First-principles data

Task: estimate the PBEsol result for sinoite (N2OSi2).
Answer: theoretical lowest direct bandgap 4.838 eV

Q: What does MACE-MPA-0 (machine-learned potential) give for HfS6Zr2 [P-3m1]?
A: The compression modulus is 85 GPa.

Task: estimate the PET-MAD-S 1.6 (machine-learned potential) result for AgKS4Sc2 [P2/m].
Answer: enthalpy of formation -1.71 eV atom⁻¹

Q: What does PET-OMat-S (machine-learned potential) give for CHf4N3 [R-3m] (+1% axial strain in the [0001] direction)?
A: The atomic volume is 11.9 Å³/atom.

Task: estimate the r2SCAN+D3(BJ) result for AlAu [Cmmm].
Answer: theoretical electronic band gap 0.00 eV
As measured, AlAu (monoclinic B31, P21/m) has a band gap of 0 eV (metallic, no gap).

Task: estimate the PBE result for YZr2Ni3Al3 [Imm2].
Answer: lattice parameter a 7.130 Å, lattice parameter b 12.09 Å, c lattice constant 6.992 Å, mass density 5.823 g/cm^3, average distance from each atom to its closest neighbor 2.601 Å and min. Ni–1NN distance 2.449 Å

Task: estimate the PBEsol result for ordered InAs0.5Sb0.5 [P3m1].
Answer: enthalpy of formation -0.11 eV atom⁻¹

Task: estimate the PBE result for La3PbN [Pm-3m] (at 1 GPa).
Answer: density of states N(E) averaged over approximately EF ± 0.2 eV 0.679 states/eV per atom

Task: estimate the SevenNet-0 (machine-learned potential) result for Co2Ga5Ru3 [R-3m] ((0001)-plane biaxial strain: +3%).
Answer: energy relative to the unstrained structure 18.80 meV per atom and average in-plane stress (σxx + σyy)/2 (tensile > 0) 7.249 GPa

Q: What does PET-OMAD-S (machine-learned potential) give for Pt2Si3V [Pmc21] ((001)-plane biaxial strain: +2.4%)?
A: The energy relative to the unstrained structure is 17.43 meV per atom and the average in-plane stress (σxx + σyy)/2 (tensile > 0) is 7.942 GPa.

Task: estimate the r²SCAN result for Cs2I6Te [Fm-3m] (remark: without LO-TO splitting).
Answer: highest-frequency Γ mode without LO–TO splitting 156 cm-1

Q: What does RPBE give for NiO [Fm-3m] (remark: not the ground state; doubtful)?
A: The atomic volume is 9.7 Å³/atom.
Experimentally, NiO (Fm-3m) has a volume of 9.11 Å³/atom (diffraction).

Q: What does PBE+U give for CaMn3Ni4O12 [Im-3]?
A: The magnetic moment per atom is 0.75 μ_B/atom.

Q: What does PBE give for Ag3H4LiNi2 [C2] (in the unit cell of Pt2LiAg3H4)?
A: The density of states N(E) averaged over approximately EF ± 0.2 eV is 0.221 states/eV per atom.

Task: estimate the PBEsol+D3 result for Ga4SeS3 [P3m1] (+1% biaxial strain in the (0001) plane).
Answer: atomic volume 22.0 Å³/atom

Task: estimate the MACE-MPA-0+D3(BJ) (machine-learned potential) result for B3N2P [Cm] (-2.4% axial strain in the [010] direction) (remark: doubtful: it relaxed to a cell whose proportions differ from the given one's by over 8%).
Answer: atomic volume 7.4 Å³/atom

Q: What does rVV10 give for Mo3Te8Zr [Pm] (+1.2% axial strain in the [001] direction)?
A: The atomic volume is 27.4 Å³/atom.

Q: What does vdW-DF-cx give for S3Se3VZr2 [P3m1]?
A: The density of states N(E) averaged over approximately EF ± 0.2 eV is 0.262 states/eV per atom, the near-EF spin polarization is 63.97 % and the largest single-site spin moment (m_max) is 1.310 μB.

Q: What does PBEsol give for CoRu [R-3m] (remark: not the ground state; doubtful)?
A: The magnetic moment per atom is 0.29 μ_B/atom.

Task: estimate the MACE-MPA-0 (machine-learned potential) result for Ir2NbO8Ru [Cmm2] (remark: without LO-TO splitting).
Answer: highest-frequency Γ mode without LO–TO splitting 688 cm-1

Task: estimate the PBEsol result for Ba2O6RuTa [P4/mmm] ((001)-plane biaxial strain: +1%).
Answer: magnetic moment per atom 0.12 μ_B/atom

Q: What does r2SCAN+D3(BJ) give for ordered Ba0.5Sr0.5TiO3 [P4/mmm] (+0.5% axial strain in the [001] direction)?
A: The energy relative to the unstrained structure is 0.271 meV per atom and the applied uniaxial stress (σ > 0 for tension) is 1.397 GPa.

Q: What does rev-vdW-DF2 give for CuHg2Sn [Fm-3m]?
A: The density of states N(E) averaged over approximately EF ± 0.2 eV is 0.480 states/eV per atom and the average vF is 11.45 10⁵ m/s.

Task: estimate the PET-OMAD-S (machine-learned potential) result for ordered Sn0.3Si0.7 [I-4m2] (-1.5% axial strain in the [001] direction).
Answer: energy relative to the unstrained structure 1.127 meV per atom and applied uniaxial stress (σ > 0 for tension) -0.938 GPa

Task: estimate the PET-OMat-S (machine-learned potential) result for SnCd2SeTe2 [P-3m1].
Answer: atomic volume 28.3 Å³/atom

Task: estimate the PBEsol result for ScCrH2 [Pmmm] (+2% uniaxial strain along [001]).
Answer: density of states N(E) averaged over approximately EF ± 0.2 eV 0.457 states/eV per atom, average vF 3.077 10⁵ m/s, near-EF spin polarization -9.65 %, largest single-site spin moment (m_max) 1.725 μB, energy relative to the unstrained structure 1.452 meV per atom and applied uniaxial stress (σ > 0 for tension) 1.992 GPa

Q: What does MACE-MPA-0+D3(BJ) (machine-learned potential) give for ordered In0.6Al0.4As [Cm]?
A: The compression modulus is 66 GPa.

Q: What does r2SCAN+rVV10 give for GaCu2 [I4/mmm]?
A: The enthalpy of formation is -0.08 eV atom⁻¹.

Task: estimate the MACE-MPA-0 (machine-learned potential) result for KLiTa2S6 [Cmmm].
Answer: compression modulus 65 GPa

Task: estimate the GLLB-SC result for 8H-SiC [P63mc].
Answer: theoretical electronic band gap 3.04 eV
As measured, it has a band gap of 2.8 eV (8-layer polytype, optical).

Task: estimate the PBE result for Co3F8Zn [P2/m] (-3% axial strain in the [010] direction).
Answer: longest F bond length in the first coordination shell 2.068 Å and ⟨ε⊥⟩ 1.266 %

Task: estimate the EAM (force field) result for Al10TiW [P312] (-3% axial strain in the [0001] direction).
Answer: atomic volume 16.8 Å³/atom